Simulation summary

ScB2P3 (space group Cmcm) | MACE-MPA-0 (machine-learned potential) (remark: doubtful: it includes the strain energy of another functional's geometry) | ΔH_f: -0.26 eV/atom
Ruddlesden–Popper Ba3Sn2O7 | PET-OMat-S (machine-learned potential) (remark: without LO-TO splitting) | top zone-centre optical mode: 606 cm⁻¹
Na2Al2SSe3 (space group P3m1) | HSE | calculated bandgap energy: 0.70 eV
cobalt palladium nickel silicide CoPdNiSi6 (space group Imm2), -0.8% uniaxial strain along [010] | SCAN | near-Fermi-level density of states (DOS, window half-width ≈ 0.2 eV): 0.142 states/eV per atom
Cu-Co-Ni-Sn compound Cu4CoNiSn2 (space group Amm2), -2.4% uniaxial strain along [001] | LDA | volume: 12.8 Å3/atom
zirconium molybdenum nitride ZrMoN2 (space group P-3m1) | GGA-PBEsol | volume: 10.9 Å3/atom
ScCu2 (space group P6/mmm), at 3 GPa | WC | near-Fermi-level density of states (DOS, window half-width ≈ 0.2 eV): 0.722 states/eV per atom | Fermi-surface average of v_F: 4.477 10⁵ m/s
MoS2 (moly disulfide), two-dimensional crystal | GGA-PBE | m_e*: 0.46 m₀
CdSeMoO6, two-dimensional crystal | r²SCAN | E_vac − E_VBM: 8.87 eV
SrTiO3 (strontium titanium trioxide) (space group Pm-3m), at 20 GPa | MACE-MPA-0 (machine-learned potential) | volume: 11.2 Å3/atom; vs expt.: SrTiO3 (Pm-3m) at ambient pressure: volume 11.91 Å³/atom (diffraction)
WMoCu3Al3 (space group Pmm2), -0.8% uniaxial strain along [100] | GGA-PBE | longest center-to-vertex distance in the Al coordination polyhedron: 2.846 angstrom | average lateral strain: 0.339 %
SbInSeTe2 (space group R3m) | LDA (remark: doubtful: it includes the strain energy of another functional's geometry) | ΔH_f: -0.24 eV/atom